Calculated properties

Within PBEsol, the Mo-Cu-Al compound MoCuAl2 (P4/mmm) (remark: without LO-TO splitting) is found to have a highest-frequency Γ mode without LO–TO splitting of 377 cm-1. Within WC, the Cu-In compound Cu5In (C2/m) is found to have a mean density of states in a window of roughly ±0.2 eV centred on EF of 0.310 states/eV per atom. Within r2SCAN+D3(BJ), ZnHgSSe (Cc) is found to have an average volume per atom of 23.7 A^3/atom. Within AM05, the Mn-Co-Sn compound Mn2CoSn (F-43m) (-1% biaxial strain in the (111) plane) (remark: doubtful: the run may have ended in a false, metastable or unconverged electronic or spin state) is found to have a net magnetization of 1.92 μB/atom. Measurements on unstrained Mn2CoSn (F-43m) find a saturation moment per atom of 0.745 μB (polycrystal, 5 K, SQUID). CuAgB2S4 (I-4) was studied in r2SCANh, where its theoretical VBM–CBM gap equals 2.81 eV. In2O3 (P63/mmc) was studied in LDA (remark: without LO-TO splitting), where its highest-frequency Γ mode without LO–TO splitting equals 621 cm-1. Measurements on In2O3 (Ia-3) find a highest zone-centre phonon of 636 cm⁻¹ (at 10 K, by Raman spectroscopy, on a single crystal). InB2N2P (I-4m2) was studied in r2SCAN, where its lowest Γ-point phonon frequency excluding acoustic modes (imaginary reported as negative) equals 162.1 cm-1. tin sesquiselenide (Sn2Se3) (R-3m) was studied in rVV10, where its lowest Γ-point phonon frequency excluding acoustic modes (imaginary reported as negative) equals 43.55 cm-1.